DFT results

tetragonal dimolybdenum phosphide (Mo2P) in I4/mcm, on the lattice of Mo2B
functional: rev-vdW-DF2
electronic DOS in a window of about ±0.2 eV centered on the Fermi energy: 0.606 states/eV per atom

trigonal Na2LiRhH6 in P-3m1
functional: RPA@PBEsol
remark: doubtful: it includes the strain energy of another functional's geometry
formation enthalpy: -0.4 eV atom⁻¹

cubic HfFe4Ag in F-43m
functional: LAK
remark: doubtful: it includes the strain energy of another functional's geometry
formation enthalpy: 0.1 eV atom⁻¹

Fe7Pt2Co5 in P4/mmm, at 3 GPa
functional: PBEsol
cell length a: 2.712 angstrom
length of lattice vector c: 21.89 angstrom
mass per unit volume: 11.09 g/cm3
average nearest-neighbor distance ⟨dNN⟩: 2.438 angstrom
shortest bond length from Pt to its first coordination sphere: 2.647 angstrom
longest Pt–neighbour distance in the first coordination sphere: 2.712 angstrom

CaIn2Po4 in I422
functional: PET-MAD-S 1.6 (machine-learned potential)
mean atomic volume: 36 Å3/atom

rhombohedral Ba2LaRuO6 in R-3, +1% uniaxial strain along [0001]
functional: r2SCAN
highest spin moment of any atom: 2.101 Bohr magnetons
energy relative to the unstrained structure: 0.446 meV per atom
longitudinal stress in uniaxial tension (+) or compression (−): 1.010 GPa
experiment: unstrained Ba2LaRuO6 (P-1): ordered moment 1.96 μB (powder, for Ru, neutron diffraction)

BaMg2AsBi in P3m1, Cm order with 50% unlike pairs
functional: HSE06
calculated band-gap energy: 1.1 eV

tetragonal PbAgTeF in P4/nmm
functional: SevenNet-l3i5 (machine-learned potential)
elastic stiffness constant C44: 0.36 GPa
νH: 0.449
vL (polycrystal): 2.437 km/s
transverse sound velocity vt of the polycrystalline aggregate: 0.740 km/s
Debye temperature (elastic): 87.59 K